Simulation summary

| Formula | Space group | Case | Method | Remark | Highest-frequency Γ mode without LO–TO splitting [cm^-1] | experiment |
|---|---|---|---|---|---|---|
| wurtzite CdS | P63mc | - | PET-OMAD-S (machine-learned potential) | without LO-TO splitting | 294 | CdS (F-43m): highest zone-centre phonon = 246 cm⁻¹ (film, 4.1 nm, 100 K, in situ resonant Raman) |
| InAl2As3 | I-4m2 | - | PBEsol | without LO-TO splitting | 366 | - |
| delafossite cuprous aluminate | #166 | external pressure of 8 GPa | PBEsol | without LO-TO splitting | 789 | CuAlO2 (delafossite, R-3m) at ambient pressure: highest zone-centre phonon = 767 cm⁻¹ (powder, Raman spectroscopy) |
| CaC6 | Pm-3m | - | PBEsol | without LO-TO splitting | 1334 | CaC6 (rhombohedral stage-1 intercalation compound, R-3m): highest zone-centre phonon = 1508 cm⁻¹ (5 K, polarized Raman) |
| Pd2CuAu | P3m1 | - | r2SCAN | without LO-TO splitting | 231 | - |
| CaF2-type platinum dialuminide | - | external pressure of 4.5 GPa | r2SCAN | without LO-TO splitting | 314 | - |
| trigonal InAlN<sub>2</sub> | #156 | - | PBEsol | without LO-TO splitting | 707 | - |
| fluorite-type purple gold | - | - | PET-OMat-S (machine-learned potential) | without LO-TO splitting | 231 | - |
| CsCl-type rubidium bromide | #221 | - | PBEsol | without LO-TO splitting | 75 | RbBr (Fm-3m): highest zone-centre phonon = 88 cm⁻¹ (film, far-infrared transmission) |
| 2H-copper indium oxide | - | - | PBEsol | without LO-TO splitting | 710 | CuInO2 (3-layer polytype, R-3m): highest zone-centre phonon = 678 cm⁻¹ (powder, Raman) |
| half-Heusler LuPdSb | - | - | LDA | without LO-TO splitting | 168 | - |
| tetragonal InB<sub>2</sub>P<sub>3</sub> | #119 | - | PET-OMAD-S (machine-learned potential) | without LO-TO splitting | 699 | - |